Computed values

According to DFT-r2SCAN, zinc tin nitride (space group R3m, #160) (remark: doubtful) has a c-axis κ$_{lat}$ at room temperature of 32.71 W/m·K. At the DFT-r2SCAN level, AuLaO$_3$ (space group R$\bar{3}$c, #167) shows an E$_{form}$ of -1.78 eV atom⁻¹. According to PET-OMAD-S (machine-learned potential), AsPSc$_2$ (space group R$\bar{3}$m, #166) (remark: without LO-TO splitting) has a highest Γ-point phonon frequency of 305 1/cm. According to r²SCANh, Au$_2$BeSe$_4$Si (space group I$\bar{4}$2m, #121) has a computed E$_{gap}$ of 0.86 eV. At the DFT-PBEsol level, Cs2Ge2TeSeS4 (space group P1) shows a mean clamped-ion dielectric constant of 5.474 and a long-wavelength index of refraction (isotropic average) of 2.340. According to MACE-MPA-0 (machine-learned potential), dimagnesium silicide (space group P4/nmm, #129) has a volume of 19.9 Å^3/atom. As measured, Mg2Si (Fm-3m) has a volume of 21.34 Å³/atom (diffraction). At the DFT-r2SCAN level, Ca$_3$SrZn$_2$ (space group P4/mmm, #123) shows an E$_{form}$ of -0.14 eV atom⁻¹. According to EAM (force field), hcp gold (+1% uniaxial strain along [11-20]) has a volume of 16.8 Å^3/atom. Measurements on unstrained Au (P63/mmc) find a volume of 17.77 Å³/atom (diffraction). At the HSE06+D3 level, Swarts reagent (space group Ama2, #40) shows a lowest q = 0 optical phonon frequency ν$_{opt}$ (minus sign if imaginary) of 66.61 1/cm. According to SevenNet-l3i5+D3(BJ) (machine-learned potential), AlInNb$_2$O$_8$ (space group P2, #3) has an incompressibility of 186 GPa. At the DFT-r2SCAN level, CsNbO3 (space group R3m) shows an E$_{form}$ of -2.56 eV atom⁻¹. According to PBEsol+D3(BJ), Al$_3$NP$_2$ (space group P6$_3$mc, #186) (remark: doubtful: the gap is so narrow that the bands may be crossed or inverted) has a computed smallest valence-to-conduction band gap at the same k-point of 0.102 eV.